| Compound | Symmetry | Theory | Remark | Formation energy from the elements [eV per atom] | observed |
|---|---|---|---|---|---|
| NiCr2Sn2 | Pnma | PBE | - | 0.07 | - |
| cubic perovskite cadmium titanium oxide | Pm-3m | MACE-MPA-0 (machine-learned potential) | - | -2.23 | CdTiO3 (R-3): formation enthalpy = -1231 kJ/mol (298 K, Barin's thermochemical tables) |
| RuCo4Si10 | I4/mmm | PBE | - | -0.43 | - |
| TbCo2Ga3 | Cmcm | PBE | - | -0.45 | - |
| Mg2CdWTe6 | Imm2 | PBEsol | - | -0.05 | - |
| Y2BAlN4 | Pmm2 | PET-OMAD-S (machine-learned potential) | - | -0.93 | - |
| ordered Sn0.75Ge0.25SSe | P-3m1 | vdW-DF | - | -0.32 | - |
| NbWCr2N2 | P4mm | r2SCAN | doubtful: it includes the strain energy of another functional's geometry | -0.48 | - |
| NaLaPb2O6 | Amm2 | r2SCAN | doubtful: it includes the strain energy of another functional's geometry | -1.75 | - |
| TaVO5 | Pm | PBE | - | -2.52 | - |
| Al3PAsSb | P3m1 | PET-OMat-S (machine-learned potential) | - | -0.36 | - |
| Pt3Zn3SnSb | Pmm2 | PET-MAD-S 1.6 (machine-learned potential) | doubtful: it relaxed to a cell whose proportions differ from the given one's by over 8% | -0.23 | - |
| Nb4Ag | I4/mmm | SevenNet-l3i5 (machine-learned potential) | doubtful: it relaxed to a cell whose proportions differ from the given one's by over 8% | 0.09 | - |
| HfSi3C3Sn | P3m1 | rev-vdW-DF2 | - | 0.17 | - |
| Mg2PCl | R3m | rev-vdW-DF2 | - | -0.91 | - |
| zinc tin nitride | P3m1 | revPBE+D3(BJ) | - | 0.17 | - |
| Mn3Ni3Ge2 | Amm2 | PBE | - | -0.13 | - |
| ordered Hf0.5Zr0.5SiO4 | C2/m | PBE | doubtful: it includes the strain energy of another functional's geometry | -2.92 | - |
| ordered MgZr0.5Ti0.5O3 | Pmm2 | LDA | doubtful: it includes the strain energy of another functional's geometry | -3.12 | - |
| In6As5Sb | Pm | r²SCAN+D3(BJ)+SOC | doubtful: it includes the strain energy of another functional's geometry | -0.33 | - |
| MoSnS4 | Cmmm | MACE-MPA-0 (machine-learned potential) | - | -0.27 | - |
| Pt2TlZn | P4/mmm | vdW-DF | doubtful: it includes the strain energy of another functional's geometry | -0.05 | - |
| TiNbWN3 | Pm | r²SCAN+rVV10 | doubtful: it includes the strain energy of another functional's geometry | -1.28 | - |
| LiNiAl2 | Fm-3m | optB88-vdW | - | -0.49 | - |